Computed values

CrAg<sub>5</sub> in C2/m; DFT-LDA; magnetic moment per atom: 0.00 μB/atom
Ni<sub>5</sub>Cu<sub>3</sub> in Cmmm; DFT-LDA; magnetic moment per atom: 0.19 μB/atom
PuRhAl in P-62m; DFT (PBEsol) (remark: not the ground state); magnetic moment per atom: 1.68 μB/atom
AgNi2VS4 in P-42m, -1% biaxial strain in the (001) plane; DFT-LDA (remark: doubtful: the smearing may have much effect on the result); magnetic moment per atom: 0.00 μB/atom
MnCo7 in P-6m2; DFT-LDA (remark: doubtful); magnetic moment per atom: 0.73 μB/atom
ordered NbTiRuAl<sub>0.75</sub>Ga<sub>0.25</sub> in P-43m; optB88-vdW; magnetic moment per atom: 0.41 μB/atom
UFeGa<sub>5</sub> in I4/mmm; DFT (PBEsol) (remark: doubtful: the cells may differ in a second way, such as a distortion that only some of them made, so their differences needn't come from the stated change); magnetic moment per atom: 0.02 μB/atom
TiCo in Pm-3m, [111] axis strained by -3.6%, remaining dimensions unchanged; LDA (VWN) (remark: doubtful); magnetic moment per atom: 0.00 μB/atom
UCuP<sub>2</sub> in I4/mmm, (001)-plane biaxial strain: +1.5%; HSE12s; magnetic moment per atom: 0.50 μB/atom [expt.: unstrained UCuP2 (I4/mmm): saturation moment per atom 0.245 μB (single crystal, magnetisation)]
Co3Cu3Sn2 in Pm; r2SCAN meta-GGA (remark: doubtful: the cell isn't fully relaxed); magnetic moment per atom: 0.42 μB/atom
Ti<sub>4</sub>CoIr<sub>8</sub>Al<sub>3</sub> in P4/mmm, under 8 GPa pressure; DFT (PBEsol); magnetic moment per atom: 0.15 μB/atom
VFeRhPt in Pmmm; DFT (PBEsol) (remark: doubtful); magnetic moment per atom: 0.42 μB/atom
KUCuS<sub>3</sub> in Cmcm, uniaxial [001] strain of +1.5%; HSE06 hybrid DFT; magnetic moment per atom: 0.33 μB/atom
Mn3NbZn8 in P3m1, at 10 GPa; vdW-DF2 (remark: doubtful: the result may owe much to the strain of another method's geometry); magnetic moment per atom: 0.55 μB/atom
La<sub>2</sub>CrCu<sub>3</sub>P<sub>4</sub> in P-4m2; r2SCAN meta-GGA; magnetic moment per atom: 0.47 μB/atom
Co<sub>5</sub>Ni<sub>3</sub>Cu<sub>2</sub> in Amm2; DFT (PBEsol); magnetic moment per atom: 1.02 μB/atom